r2SCAN gives the (010) face of monoclinic LiLa2ReO6 (P21/c, #14) (d_slab = 11.3 Å) an E_vac − E_VBM of 4.11 eV.

vdW-DF-cx gives orthorhombic Ti5VIr6 (Immm, #71) a DOS within ~0.4 eV of E_F of 0.675 states/eV per atom.

LDA gives tetragonal V2MnMo (P4/mmm, #123) a DOS within ~0.4 eV of E_F of 0.641 states/eV per atom.

r2SCAN predicts that tetragonal K2YScTe8 (P422, #89) has a θ_D^el of 192.5 K.

r2SCAN predicts that the (110) face of tetragonal VAgAl2 (P4/mmm, #123) (d_slab = 5.8 Å) (remark: doubtful) has a vacuum work function of 4.25 eV.

rVV10 gives a sheet of ZnBi2F12 (P-1) (1 layer) an electron affinity χ of 8.43 eV.

rVV10 gives As_Se (site 1 of 2) in trigonal Mo2VSe2Te4 (P3m1, #156) (1 in every 8 substituted) (remark: doubtful: the moment doesn't fit the electron count, so bands are partly filled on this k-mesh) a net magnetic moment of the simulation cell (spin only) of 2.875 μ_B and a max. atomic spin moment m_s of 1.074 μ_B.

r2SCAN gives a film with its surfaces parallel to the (0001) planes of MgFe6Ge4 (roughly 13 angstroms thick, using the ordered phase's crystallographic axes, outermost germanium atoms replaced by silicon) a DOS within ~0.2 eV of E_F of 0.492 states/eV per atom, a spin polarization near the Fermi level of -7.17 % and a max. atomic spin moment m_s of 2.569 μ_B.

HSE06 gives B_Sn in α-PbO2-type tin dioxide (1 in every 8 substituted) a calculated width of the largest electronic gap close to E_F of 2.282 eV, a calculated E_gap (HOMO-LUMO) of 2.282 eV, a net magnetic moment of the simulation cell (spin only) of 1 μ_B and a max. atomic spin moment m_s of 0.634 μ_B. Experiment gives SnO2 (Pbcn) a band gap of 3.74 eV (film, optical transmission).

r2SCAN gives tetragonal FeAlO4 (I41md, #109) (remark: not the ground state) a max. atomic spin moment m_s of 2.220 μ_B.

HSEsol predicts that orthorhombic TiMoAl2 (Imm2, #44) has a DOS within ~0.2 eV of E_F of 0.456 states/eV per atom and a ⟨v_F⟩ of 3.687 10⁵ m/s.

r2SCAN predicts that the (100) face of orthorhombic barium chromate (Cmcm, #63) (d_slab = 7.7 Å) has an E_vac − E_VBM of 7.41 eV.

vdW-DF2 gives monoclinic MnCd7As16 (C2, #5) (pair in the far arrangement) (remark: doubtful: the moment doesn't fit the electron count, so bands are partly filled on this k-mesh) a net magnetic moment of the simulation cell (spin only) of 9.812 μ_B and a max. atomic spin moment m_s of 4.131 μ_B.

HSE06 predicts that Li_Na (site 1 of 2) in rhombohedral KNa2LaCl6 (R3, #146) (1 in every 6 substituted) has a calculated width of the largest electronic gap close to E_F of 6.753 eV and a calculated E_gap (HOMO-LUMO) of 6.753 eV.

GAM gives Zn_Ga in cubic Zr6AuGa (Pm-3, #200) (1 in every 4 substituted) a DOS within ~0.4 eV of E_F of 1.025 states/eV per atom.

r2SCAN predicts that hexagonal MnAl6Si2 (P-62m, #189) has an E_form of 0.03 eV per atom.

PBEsol gives Be_Mg in magnesium metasilicate post-perovskite (Cmcm, #63) (1 in every 6 substituted) a substitution energy of 1.01 eV.

r2SCAN+SOC gives neutral Sr_i in monoclinic SrCa3Zn (Cm, #8) (supercell size: 30 atoms, reference: pure elements) (remark: doubtful: it includes the strain energy of another functional's geometry) a defect formation enthalpy ΔH_f of 1.00 eV.

rVV10 predicts that monoclinic CrTe2I (C2/m, #12) (remark: without LO-TO splitting) has a highest-frequency Γ mode without LO–TO splitting of 233 cm-1.

SCAN+rVV10 predicts that V5BGe3 (P63/mcm) has a DOS within ~0.4 eV of E_F of 0.685 states/eV per atom.

SevenNet-l3i5 (machine-learned potential) predicts that the (110) face of tetragonal Pd5Au4Bi (P4/mmm, #123) (d_slab = 7.1 Å) (remark: doubtful: the cells may differ in a second way, such as a distortion that only some of them made, so their differences needn't come from the stated change) has a surface energy γ of 0.79 J/m^2.

rVV10 predicts that neutral v_Se (site 7 of 7) in triclinic ordered In0.5Ga0.5Se0.875Te0.125 (P1, #1) (supercell size: 32 atoms, reference: pure elements) has a defect formation enthalpy ΔH_f of 2.22 eV.

r2SCAN predicts that Pb_Ga (site 4 of 4) in monoclinic In2Ga4P5Sb (Cm, #8) (1 in every 12 substituted) has a unit-cell parameter a of 13.45 Å, a lattice parameter b of 4.085 Å, a c lattice constant of 11.54 Å, an average bond length at the dopant site (4 nearest neighbors) of 2.704 Å and a lattice volume change on a per-atom basis of 2.652 %.

HSE06 gives rhombohedral magnesium zirconate (R3c, #161) a ρ of 4.746 g/cc, an average distance from each atom to its closest neighbor of 2.038 Å, a unit-cell parameter a of 5.279 Å, a c lattice constant of 14.22 Å and an average distance between Zr and its 3 nearest neighbours of 2.036 Å.

PET-MAD-S 1.6 (machine-learned potential) gives Ge4SeTe2S (Cm) an E_form of -0.09 eV per atom.

PBEsol predicts that the (110) face of tetragonal Co4PtAl5 (P4/mmm, #123) (d_slab = 4.0 Å) has a surface energy γ of 2.34 J/m^2.

r2SCAN+SOC predicts that neutral Ga_P (site 2 of 3) in monoclinic In5GaP3As3 (Pm, #6) (supercell size: 24 atoms, reference: pure elements) (remark: doubtful) has a defect formation enthalpy ΔH_f of 2.10 eV.

HSE06 gives a neutral Mg-on-Rh antisite in MgRhIn2 (Cmcm) (24-atom cell) a DOS within ~0.4 eV of E_F of 0.331 states/eV per atom.

r2SCAN gives monoclinic Co2Ge3O8 (C2/m, #12) a unit-cell parameter a of 9.757 Å, a lattice parameter b of 5.730 Å and a c lattice constant of 4.905 Å.

r2SCAN+D4 predicts that the (110) face of orthorhombic ordered InSe0.5S0.5 (Pmn21, #31) (d_slab = 11.4 Å) has a calculated lowest direct bandgap of 1.042 eV.

TASK predicts that hexagonal La3MnGaS7 (P63, #173) (remark: not the ground state) has a max. atomic spin moment m_s of 4.489 μ_B.

r2SCAN+rVV10 gives trigonal Zr2Ni12Si7 (P-3, #147) a DOS within ~0.4 eV of E_F of 0.497 states/eV per atom.